We ran r²SCAN with independent particles and HSE06's gap, where absorption reaches 1 per μm on Ca(N3)2 (space group Fddd) (remark: 0.57 eV above the gap) and found that its photon energy at which absorption reaches 1 per μm is 5.35 eV.
We ran DFT-r2SCAN on MnFeGa (space group Pnma) and found that its shear modulus is 70 GPa and its Young's modulus is 177 GPa.
As measured, Na3BS3 (C2/c) has a volume of 20.90 Å³/atom (diffraction). When sodium orthothioborate (space group C2/c) is calculated with r²SCAN+rVV10, the volume is 20.0 Å³/atom.
We ran DFT-HSE06 on NaSrZrSbO6 (space group F-43m) and found that its calculated least direct gap is 5.51 eV.
Experimentally, Zn2MgO3 (alloy, P63mc) has a band gap of 3.99 eV (film, optical transmission). When Zn2MgO3 (space group Imm2) is calculated with DFT-HSE06, the calculated band gap is 3.21 eV.
We ran r²SCAN, Reuss's bound at 300 K on NiCo7Si16 (space group Fm-3m) and found that its Reuss bulk modulus at 300 K by r2SCAN is 187.1 GPa.
We ran DFT-r2SCAN on Ta7Cr (space group R-3m) and found that its density is 15.62 g/cm³, its energy above competing phases is 66 meV/atom, its cohesive energy is 7.34 eV/atom and its states at Fermi level is 1.02 per eV per atom.
We ran DFT-r2SCAN on Sc2ZrN3 (space group C2/m) and found that its bulk modulus is 229 GPa.
We ran r²SCAN+rVV10 on ditungsten nitride(10-10) surface (space group P63/mmc) and found that its work function is 4.98 eV.
When phenacite-type trigermanium tetranitride is calculated with DFT-PBEsol, the calculated least direct gap is 2.09 eV.
We ran DFT-r2SCAN on Pt8LaAs2 (space group C2/m) and found that its formation energy is -0.58 eV/atom.
When MoCaN3 (space group C2/m) is calculated with DD-r²SCANH with spin-orbit coupling, the calculated band gap is 1.80 eV.
We ran DFT-HSE06 on MgCd3Se4 (space group I-42m) and found that its calculated band gap is 2.04 eV.
We ran Boltzmann equation in r²SCAN on Ga2MgGeN4 (space group I-42m) and found that its share of the lattice thermal conductivity that is tunnelling between modes at 300 K by the Boltzmann equation in r2SCAN is 0.14 %, its ratio of the best direction's lattice thermal conductivity to the worst's at 300 K by the Boltzmann equation in r2SCAN is 1.00, its lattice thermal conductivity in its worst direction at 300 K by the Boltzmann equation in r2SCAN is 89.17 W/(m K), its mean width of the phonons, as a share of their frequency, at 300 K by the Boltzmann equation in r2SCAN is 0.41 %, its mean lattice thermal conductivity at 300 K by the Boltzmann equation in r2SCAN is 89.29 W/(m K) and its mean lattice thermal conductivity in r2SCAN at 300 K in grains of 20 nm is 10.4 W/(m K).
We ran DFT-r2SCAN on Cu2YSi2(112) surface (space group P4/nmm) and found that its work function is 4.17 eV.
When PrMgGa3 (space group Cmcm) is calculated with DFT-r2SCAN, the plasma energy in r2SCAN is 4.06 eV, the resistivity at 300 K of a square wire 8 nm wide in r2SCAN is 42.4 μΩ cm, the phonon-limited resistivity at 77 K by Ziman's formula in r2SCAN is 7.23 μΩ cm, the Drude lifetime of the electrons at 300 K in r2SCAN is 7.6 fs, the rise of the phonon-limited resistivity with temperature at 300 K is 0.352 % per K and the ratio of the highest to the lowest resistivity by direction in r2SCAN is 2.72.